Highest zone-center phonon (calculated without LO-TO splitting), by material and method

orthorhombic LuFeO3 (Pnma)
- calculated, r²SCAN+U: 650 cm⁻¹
- measured: 654 cm⁻¹ (Raman scattering)

hexagonal MnInO3 (P63cm)
- calculated, r²SCAN+U: 731 cm⁻¹
- measured: 680 cm⁻¹ (hexagonal ferroelectric P6_3cm, 10 K, polarised Raman spectroscopy)

vacancy-ordered double perovskite Cs2SnBr6 (Fm-3m)
- calculated, DFT-LDA: 203.5 cm⁻¹
- calculated, r2SCAN meta-GGA: 207.3 cm⁻¹
- calculated, GGA-PBEsol: 205.9 cm⁻¹
- measured: 222 cm⁻¹ (298 K, nu3 (t1u) mode)

brannerite-type MgV2O6 (C2/m)
- calculated, r2SCAN meta-GGA: 962 cm⁻¹
- calculated, r²SCAN+rVV10: 948 cm⁻¹
- calculated, r²SCAN+U: 958 cm⁻¹
- measured: 925 cm⁻¹ (powder, Raman)
- measured: 922 cm⁻¹ (monoclinic brannerite-type, powder, 300 K, Raman)

alpha-MoTe2
- calculated, r2SCAN meta-GGA: 291 cm⁻¹
- calculated, rev-vdW-DF2: 284.6 cm⁻¹
- calculated, DFT-LDA: 295.1 cm⁻¹
- measured: 290 cm⁻¹ (micro-Raman)

AgC2S2O6F6 (P-1)
- calculated, r²SCAN+rVV10: 1266 cm⁻¹
- measured: 1278 cm⁻¹ (Raman spectroscopy)

Na2PdC2 (P-3m1)
- calculated, GGA-PBEsol: 1845 cm⁻¹
- calculated, DFT-LDA: 1878 cm⁻¹
- calculated, r2SCAN meta-GGA: 1886 cm⁻¹
- measured: 1862 cm⁻¹ (powder, Raman)

alpha-Fe2O3 (R-3c)
- calculated, r²SCAN+U: 661 cm⁻¹
- calculated, PBEsol+U: 633 cm⁻¹
- measured: 610 cm⁻¹ (corundum-type alpha, powder, Raman spectroscopy)